Calculated properties

[HSE06] spinel nickel germanate: calculated band gap = 3.8 eV
[r²SCAN+D3(BJ)] trigonal ZrAs2O6F2 [#164], pressurized to 8 GPa: calculated band gap = 4.4 eV
[r²SCAN] orthorhombic ZnCaBaTe3 [#63], shear strain of +4.5% between the [001] and [100] directions: calculated band gap = 1.7 eV
[PBEsol] YSi2 [P6/mmm], +3.6% uniaxial strain along [1-100], other dimensions held: calculated band gap = 0.0 eV [observed: unstrained YSi2 (phase not stated): band gap 0 eV (metallic, no gap)]
[PBEsol] PtRh2 [P-3m1]: calculated band gap = 0.0 eV
[r²SCAN+D3(BJ)] monoclinic Hf2AlY3N4 [#8]: calculated band gap = 0.0 eV
[HSE06] hexagonal Fe5W [#189]: calculated band gap = 0.0 eV
[HSE06] MgYAgAu [I4/mmm]: calculated band gap = 0.0 eV
[HSE06] monoclinic ZrHfN2Se [#12]: calculated band gap = 1.3 eV
[DD-r²SCANH] antiferroelectric sodium cyanide: calculated band gap = 9.9 eV
[SCAN+rVV10] tetragonal W2YSi2C [#123]: calculated band gap = 0.0 eV
[HSE03] B2 rhodium aluminide [#221], (110) plane strained biaxially by -3%: calculated band gap = 0.0 eV
[HSE06] trigonal InLiP [#164]: calculated band gap = 1.0 eV
[rVV10] monoclinic ordered In0.5Ga0.5Se0.5S0.25Te0.25 [#8]: calculated band gap = 0.2 eV
[DD-RSH-CAM] Li2HgSiS3Te [Cm]: calculated band gap = 2.5 eV
[PBEsol+D3(BJ)] K2ZnO2 [I4/mmm]: calculated band gap = 2.1 eV
[r²SCAN] orthorhombic ZnSiPSb [#24]: calculated band gap = 0.7 eV
[HSE06] monoclinic Pt3Ir6ZrHf2 [#12], under biaxial strain of +1.5% in the (001) plane, other dimensions fixed: calculated band gap = 0.0 eV
[HSE12s+SOC] WS2O [P6/mmm]: calculated band gap = 0.0 eV
[HSE06] rhombohedral SnPb3Se4 [#166], (0001) plane strained biaxially by -2% (remark: doubtful: the gap is so narrow that the bands may be crossed or inverted): calculated band gap = 0.1 eV
[HSE06] rhombohedral ordered Ba0.5Ca0.5S [#166]: calculated band gap = 3.1 eV
[HSE06] Lu2AsPO8 [I-4m2]: calculated band gap = 6.3 eV
[HSEsol] TiV3CN3 [Pm-3m]: calculated band gap = 0.0 eV
[HISS] Rb2TlGaSe6 [Cm], on the lattice of K2TlGaSe6: calculated band gap = 0.9 eV
[HISS] tetragonal Mg3BeO4 [#121]: calculated band gap = 6.8 eV
[r²SCAN+rVV10] rhombohedral ZnCo4Nb3 [#166], in the Cr3Co4Zn lattice: calculated band gap = 0.0 eV
[MN12-SX] trigonal ordered Mg0.5Hg0.5Se [#156]: calculated band gap = 0.9 eV
[r²SCAN0] rhombohedral GaS (gallium(II) sulfide) [#160]: calculated band gap = 3.2 eV [observed: GaS (3-layer polytype, R3m): band gap 2.53 eV (nanostructure, optical)]
[DD-RSH-CAM] trigonal ordered Mg0.125Zn0.875S0.75Se0.25 [#156], in the CdZn7S6Se2 lattice: calculated band gap = 3.4 eV
[DD-RSH-CAM] monoclinic SrCN2 (strontium cyanamide) [#12]: calculated band gap = 5.8 eV
[M06-2X] Cs2KNa3H4F2 [C2]: calculated band gap = 5.5 eV
[LDA+SOC] Kr [P63/mmc]: calculated band gap = 6.6 eV [observed: Kr (solid, Fm-3m): band gap 11.7 eV (20 K, optical absorption)]